With r2SCAN, we obtain for Y<sub>3</sub>MoRu<sub>4</sub> [P4/mmm, No. 123] a volume of 18.2 Å³/atom.
Calculations on Sr<sub>2</sub>Au<sub>2</sub>ZnSi<sub>5</sub> [Amm2, No. 38] with MACE-MPA-0 (machine-learned potential) yield a volume of 20.1 Å³/atom.
With GFN1-xTB (tight binding), we obtain for GaAl<sub>2</sub>P<sub>3</sub> [Immm, No. 71] a volume of 17.7 Å³/atom.
With rVV10, we obtain for CuH2N [P-421m] a volume of 8.1 Å³/atom.
Experiment gives unstrained ZnS (4-layer polytype, P63mc) a volume of 19.81 Å³/atom (diffraction). With PBEsol, we obtain for 4H-ZnS [P6<sub>3</sub>mc, No. 186] ((0001) in-plane biaxial strain of +3.6%) a volume of 20.2 Å³/atom.
With SevenNet-0 (machine-learned potential), we obtain for TiGa<sub>2</sub>Al<sub>3</sub> [P-4m2, No. 115] a volume of 16.9 Å³/atom.
Measurements on unstrained VRh3 (Pm-3m) find a volume of 13.55 Å³/atom (diffraction). With PBEsol, we obtain for VRh<sub>3</sub> [Pm-3m, No. 221] (-1.2% axial strain in the [001] direction) a volume of 13.2 Å³/atom.
Calculations on Ge<sub>5</sub>Si [P3m1, No. 156] (+1.6% axial strain in the [0001] direction) with Tersoff (force field) yield a volume of 22.4 Å³/atom.
Calculations on Sr<sub>2</sub>ZnO<sub>3</sub> [Pnma, No. 62] ((100) in-plane biaxial strain of +2%) with MACE-MPA-0 (machine-learned potential) yield a volume of 15.5 Å³/atom.
As measured, unstrained LaAlO3 (R-3c) has a volume of 11.05 Å³/atom (diffraction). Calculations on rhombohedral LaAlO<sub>3</sub> [R-3c, No. 167] (-1.2% axial strain in the [1-100] direction) with r2SCAN yield a volume of 10.9 Å³/atom.
Calculations on In<sub>2</sub>CuGa<sub>3</sub>O<sub>6</sub> [C2/m, No. 12] with r2SCAN yield a volume of 12.1 Å³/atom.
With r2SCAN, we obtain for ordered Ga<sub>0.5</sub>Al<sub>0.5</sub>P [R3m, No. 160] ((0001) in-plane biaxial strain of +0.75%) a volume of 20.6 Å³/atom.